{"compound": "Mn5O8", "space_group": "R-3m", "measured": "Mn5O8 (C2/m): volume 10.42 Å³/atom (diffraction)", "method": "r2SCAN+U", "cell volume per atom [Å³ per atom]": 11.9}
{"compound": "Th2Ag", "space_group": "I4/mcm", "method": "r2SCAN meta-GGA", "Fermi-level DOS projected onto Th 6d orbitals (per eV per Th atom)": 1.17, "Fermi-level DOS projected onto Th 5f orbitals (per eV per Th atom)": 0.39, "Fermi-level DOS projected onto Ag 4d orbitals (per eV per Ag atom)": 0.083}
{"compound": "quadruple perovskite SrCu3Ru4O12", "method": "r2SCAN meta-GGA", "bulk modulus B0 [GPa]": 234}
{"compound": "GdNi5", "space_group": "P6/mmm", "method": "r2SCAN meta-GGA", "volume-normalised absorption cross-section of a small spherical particle in water over 400–700 nm [μm²/μm³]": 16, "volume-normalised absorption cross-section of a small spherical particle in water over 700–1350 nm [μm²/μm³]": 4.3}
{"compound": "CsSrHgF6", "space_group": "Imma", "method": "r2SCAN meta-GGA", "density-of-states mass of conduction electrons [m_0]": 14, "effective density of states at the conduction band edge at room temperature [cm⁻³]": 1.3e+21, "gap to the next-higher conduction band in the same spin channel [eV]": 3.51, "effective mass of holes [m_0]": 13, "valence-band density-of-states effective mass [m_0]": 19, "effective DOS Nv (T = 300 K) [cm⁻³]": 2e+21}
{"compound": "α-niobium oxyphosphate", "method": "r2SCAN meta-GGA", "in-plane (ab) electron effective mass [m_0]": 2.0, "effective mass of electrons along the crystallographic c axis [m_0]": 7.9}
{"compound": "TlCaBiCl6", "space_group": "P-31c", "method": "r2SCAN+rVV10", "zz component of the Tl electric-field-gradient tensor in its principal axis system [×10²¹ V/m²]": 0.89, "Tl-site field-gradient asymmetry parameter": 0.00, "zz component of the Ca electric-field-gradient tensor in its principal axis system [×10²¹ V/m²]": 0.33, "Ca-site field-gradient asymmetry parameter": 0.00, "magnitude of the Ca quadrupole coupling constant [MHz]": 0.323, "highest-frequency Ca NQR line [MHz]": 0.069}
{"compound": "Rb2Pt(OH)6", "space_group": "P-3", "method": "r2SCAN+rVV10 shifted to the HSE06 gap", "index of refraction at 589 nm for light polarized perpendicular to the c-axis": 1.75, "refractive index nc at 589 nm": 1.81}
{"compound": "Ta5Ru6Cu", "space_group": "Immm", "method": "r2SCAN meta-GGA", "shortest Ta–Ru bond length [Å]": 2.63, "shortest Ru–Cu bond length [Å]": 2.71}
{"compound": "AgTlPo", "space_group": "Pnma", "method": "r2SCAN+rVV10", "formation energy per atom [eV per atom]": -0.13}
{"compound": "Ca2Zn", "space_group": "I4/mmm", "method": "r2SCAN meta-GGA", "formation energy per atom [eV per atom]": -0.17}
{"compound": "BaMgF4 (barium magnesium fluoride)", "space_group": "Cmc21", "measured": "bulk modulus 60.65 GPa (orthorhombic, 293 K, adiabatic, Hill average of single-crystal constants, ultrasonic pulse)", "method": "r2SCAN meta-GGA", "band gap pressure coefficient [meV/GPa]": 127, "calculated volume deformation potential of the band gap aV [eV]": -7.25, "calculated direct band gap deformation potential ∂Eg,dir/∂ln V [eV]": -5.74, "bulk modulus B [GPa]": 57.2}
{"compound": "V3Sb(PO4)4", "space_group": "Pm", "method": "r2SCAN+U", "electron effective mass m* [m_0]": 6.40}
{"compound": "Cs2Ag2PaTe4", "space_group": "C2/m", "method": "r2SCAN+rVV10", "mean Bader basin volume V_Bader of Cs [Å3]": 38.8, "mean Bader basin volume V_Bader of Ag [Å3]": 22.4, "mean Bader basin volume V_Bader of Pa [Å3]": 23.4, "mean Bader basin volume V_Bader of Te [Å3]": 43.1}
{"compound": "SrNi2Ti2O7", "space_group": "Fmm2", "method": "r2SCAN+U", "hole effective mass along [001] [m_0]": 2.1, "effective hole mass parallel to a [m_0]": 2.6, "hole eff. mass (b direction) [m_0]": 12}
{"compound": "Cu2SiTe2Se", "space_group": "Cmc21", "method": "r2SCAN meta-GGA", "mean Bader basin volume V_Bader of Cu [Å3]": 16.3, "mean Bader basin volume V_Bader of Si [Å3]": 15.1, "mean Bader basin volume V_Bader of Te [Å3]": 34.3, "mean Bader basin volume V_Bader of Se [Å3]": 28.7}
{"compound": "Na2TlMoF6", "space_group": "P21/c", "method": "r2SCAN+U", "site-projected magnetic moment of Mo [Bohr magnetons]": 1.72}
{"compound": "CaLaPd5As2", "space_group": "P4/mmm", "method": "r2SCAN meta-GGA", "spectral width of the hyperbolic regime [eV]": 0.00, "average interband dielectric loss factor ε″ over the 800–2500 nm band": 35}
{"compound": "BaNiUSe3", "space_group": "Cmcm", "method": "r2SCAN+rVV10", "effective hole mass parallel to a [m_0]": 1.4, "hole eff. mass (b direction) [m_0]": 1.9, "hole effective mass along [001] [m_0]": 2.6}
{"compound": "YCu4Al8Si", "space_group": "I4/mmm", "method": "r2SCAN meta-GGA", "elastic stiffness constant C11 [GPa]": 188, "elastic stiffness constant C12 [GPa]": 65.7, "elastic stiffness constant C13 [GPa]": 67.8, "elastic stiffness constant C33 [GPa]": 195, "elastic stiffness constant C44 [GPa]": 76.2, "elastic stiffness constant C66 [GPa]": 78.8}
{"compound": "Ta2WRu", "space_group": "Fm-3m", "method": "r2SCAN meta-GGA", "calculated E_gap with SO coupling [eV]": 0.00}
{"compound": "Ba2CoSi2O7", "space_group": "C2/c", "method": "r2SCAN+U", "elastic stiffness constant C44 [GPa]": 27.7, "elastic stiffness constant C55 [GPa]": 36.9, "elastic stiffness constant C66 [GPa]": 29.5, "elastic stiffness constant C15 [GPa]": -19.8, "elastic stiffness constant C25 [GPa]": 4.0, "elastic stiffness constant C35 [GPa]": -16.0}
{"compound": "Pd6AuSn", "space_group": "P4/mmm", "method": "r2SCAN meta-GGA", "shear modulus of elasticity [GPa]": 40.6, "modulus of elasticity [GPa]": 113, "Poisson's ratio": 0.39, "D_calc [g/cm3]": 12.6, "bulk modulus B [GPa]": 171, "universal anisotropy index A^U": 1.8}
{"compound": "Pt2B", "space_group": "Pnnm", "method": "r2SCAN meta-GGA", "imaginary part of the dielectric constant due to interband transitions at 0.5 eV": 16, "imaginary part of the dielectric constant due to interband transitions at 0.75 eV": 14, "imaginary part of the dielectric constant due to interband transitions at 1 eV": 11, "imaginary part of the dielectric constant due to interband transitions at 1.25 eV": 12, "imaginary part of the dielectric constant due to interband transitions at 1.5 eV": 13, "imaginary part of the dielectric constant due to interband transitions at 2 eV": 16}